Calculated properties

Crystal	Space group	Case	expt.	Functional	Remark	Mean atomic volume [Å3/atom]
ZnGeN2	P-6m2	-	ZnGeN2 (Pna21): volume 11.40 Å³/atom (diffraction)	PBE+D3(BJ)	-	13
TiGeSi	#22	under uniaxial strain of -3% in the [100] direction	-	CHGNet 0.3.0 (machine-learned potential)	-	15
Al<sub>3</sub>B<sub>5</sub>As<sub>8</sub>	#8	+1% biaxial strain parallel to (010)	-	r2SCAN meta-GGA	-	18
HfZr<sub>5</sub>N<sub>6</sub>	#10	-1.2% biaxial strain parallel to (001)	-	PET-OMat-S (machine-learned potential)	-	12
Ge<sub>3</sub>Si<sub>5</sub>C<sub>4</sub>	#6	+0.8% biaxial strain parallel to (100)	-	DFT (PBE)	-	14
Ge<sub>3</sub>As<sub>4</sub>	#176	-	-	PET-MAD-S 1.6 (machine-learned potential)	-	27
orthorhombic PVO<sub>4</sub>	#63	under uniaxial strain of -1.2% in the [100] direction	unstrained PVO4 (Cmcm): volume 10.65 Å³/atom (diffraction)	PET-OMat-S (machine-learned potential)	not the ground state	11
Nb4C3N	Pm-3m	-	-	DFT (PBEsol)	-	11
SnSiO4	P2	at 4.5 GPa	-	MACE-MPA-0 (machine-learned potential)	-	13
NiBN<sub>2</sub>	#187	-	-	rev-vdW-DF2	-	11
VWO5	I4mm	at 3 GPa	-	MACE-MPA-0 (machine-learned potential)	-	17
Pb<sub>2</sub>SnSe<sub>2</sub>Te	#107	under uniaxial strain of -2.25% in the [100] direction	-	DFT (PBEsol)	-	29
wurtzite ZnS	P63mc	-	volume 19.81 Å³/atom (diffraction)	DFT (PBEsol)	-	19
CsCl-type MgSc	-	-	-	DFT (PBEsol)	-	23
TiSiO4	Pmmm	at 5 GPa	-	r2SCAN meta-GGA	-	9
In6TeSSe4	Cm, #8	-3.6% biaxial strain in the (001) plane	-	PBE+D3(BJ)	-	27